Formula & Symmetry & System & Theory & Result & experimental value \\
\hline
PdCd & P4/mmm & - & r²SCAN & lattice constant a 3.037 Å; lattice constant c 3.663 Å; density 10.75 g/cm³; mean distance to the nearest neighbour 2.823 Å & a = 3.028, c = 3.631 Å (diffraction) \\
Sn2Ge3C & Imm2, #44 & - & PBEsol & lattice constant a 3.893 Å; lattice constant b 11.87 Å; lattice constant c 5.684 Å; density 5.910 g/cm³; mean distance to the nearest neighbour 2.228 Å & - \\
MgGe2O5 & Cmcm, #63 & - & r²SCAN & lattice constant a 3.602 Å; lattice constant b 9.674 Å; lattice constant c 9.706 Å; density 4.900 g/cm³; mean distance to the nearest neighbour 1.858 Å; mean distance from Ge to its 6 nearest neighbours 1.919 Å & - \\
AgZn2Al3 & P2/m & - & r²SCAN & lattice constant a 3.994 Å; lattice constant b 3.967 Å; lattice constant c 6.286 Å; density 5.593 g/cm³; mean distance to the nearest neighbour 2.782 Å; mean distance from Ag to its 12 nearest neighbours 2.828 Å & - \\
Sc2Ga2AlN5 & R3m, #160 & - & r²SCAN & lattice constant a 3.059 Å; lattice constant c 36.87 Å; density 5.443 g/cm³; mean distance to the nearest neighbour 2.131 Å & - \\
CaMg2Bi2 & P-3m1, #164 & at 0.5 GPa & r²SCAN & lattice constant a 4.729 Å; lattice constant c 7.668 Å; density 5.666 g/cm³; mean distance to the nearest neighbour 2.985 Å; shortest distance from Ca to its first shell of neighbours 3.302 Å; longest distance from Ca to its first shell of neighbours 3.302 Å & CaMg2Bi2 (Al2CaSi2 type, P-3m1) at ambient pressure: density 5.8 g/cm³ (direct density measurement); CaMg2Bi2 (trigonal CaAl2Si2-type, P-3m1) at ambient pressure: a = 4.724 Å (300 K, powder XRD) \\
RbScC2O6 & R-3, #148 & - & r²SCAN & lattice constant a 5.099 Å; lattice constant c 18.08 Å; density 3.065 g/cm³; mean distance to the nearest neighbour 1.528 Å; mean distance from O to its nearest neighbour 1.282 Å & - \\
BaScB2O6 & R-3, #148 & - & PBEsol & lattice constant a 5.164 Å; lattice constant c 16.75 Å; density 3.863 g/cm³; mean distance to the nearest neighbour 1.585 Å & - \\
K4H2ClBr & P2/m, #10 & at 2 GPa & r²SCAN & lattice constant a 7.192 Å; lattice constant b 4.154 Å; lattice constant c 7.250 Å; density 2.224 g/cm³; mean distance to the nearest neighbour 2.867 Å; shortest distance from K to its first shell of neighbours 2.783 Å & - \\
Mg8SeSTe6 & Pm, #6 & +1% uniaxial strain along [010] & HSE06 & lattice constant a 7.215 Å; lattice constant b 9.016 Å; lattice constant c 7.689 Å; density 3.556 g/cm³; mean distance to the nearest neighbour 2.630 Å; shortest distance from Se to its first shell of neighbours 2.585 Å & - \\
GaAl2P2As & I-4m2, #119 & +3% uniaxial strain along [110] & r²SCAN & lattice constant a 3.955 Å; lattice constant c 16.44 Å; density 3.368 g/cm³; mean distance to the nearest neighbour 2.395 Å; shortest distance from P to its first shell of neighbours 2.384 Å; longest distance from P to its first shell of neighbours 2.391 Å & - \\
TiW & P4/nmm, #129 & - & r²SCAN & lattice constant a 3.166 Å; lattice constant c 6.514 Å; density 11.79 g/cm³; mean distance to the nearest neighbour 2.725 Å & - \\